Simulation summary

| Formula | Space group | System | Functional | Remark | Result | experiment |
|---|---|---|---|---|---|---|
| KGdOSe | R3m | - | PBE | - | hole mass (harmonic mean over directions) 0.466 m_e; largest spin moment on one atom 6.764 μB | - |
| GeSi2 | C2/m | neutral Ge vacancy (next to 3 Ge and 1 Si), 72-atom cell, Ge-rich | PBEsol | doubtful | formation energy 2.4 eV | - |
| InGa3As4 | Cm | - | PET-MAD-S 1.6 (machine-learned potential) | - | formation energy -0.4 eV per atom | - |
| (11-20) Sn2SbCl surface | R-3m | film 9.0 angstroms in thickness | WC | - | ionization energy 4.1 eV | - |
| SnGe | R-3m | (11-20) surface, 4.3 Å film, hydrogen-capped | LDA | - | ionization energy 5.1 eV | - |
| (11-20) InGaAs2 surface | P3m1 | film 4.2 angstroms in thickness | PET-OMat-S (machine-learned potential) | - | surface energy 0.4 J/m² | - |
| (11-20) Cd2SSe surface | P3m1 | film 8.4 angstroms in thickness | PBEsol | - | computed band gap 1.7 eV | - |
| MoPt2-type VPt2 | - | - | LDA | doubtful: it includes the strain energy of another functional's geometry | formation energy -0.5 eV per atom | formation enthalpy = -111.6 kJ/mol, or -0.3856 eV/atom (direct synthesis calorimetry at 1473 K) |
| sulvanite-type Cu3TaS4 | P-43m | - | LDA | doubtful: it includes the strain energy of another functional's geometry | formation energy -0.7 eV per atom | - |
| CoNi6 | C2/m | (100) surface, 14.9 Å film | r2SCAN | - | magnetic moment 0.9 μB per atom | - |
| (11-20) CaGa2As2 surface | R-3m | film 8.1 angstroms in thickness | HSE06 | - | ionization energy 3.9 eV | - |
| GeSi3C3Sn | P3m1 | substitutional In impurity at the Ge site, on 1 of 4 sublattice sites | PBE | - | density of states within about 0.4 eV of the Fermi level 0.175 states/eV per atom | - |
| WTiS4 | Imma | - | r2SCAN+D3(BJ) | - | density of states within about 0.4 eV of the Fermi level 0.464 states/eV per atom | - |
| β-Si3N4 | - | substitutional O impurity at the N site (site 1 of 2), on 1 of 24 sublattice sites | SevenNet-l3i5 (machine-learned potential) | - | substitution energy -1.6 eV | - |
| ZrTiC2 | R-3m | neutral Ti-on-Zr antisite, 28 atoms/cell | PBE | - | mean outward shift of the defect site's first shell of neighbours -0.060 Å; largest shift of a host atom 0.061 Å | - |
| In3P2As | Cm | - | LAK | - | electron effective mass 0.09 electron masses | - |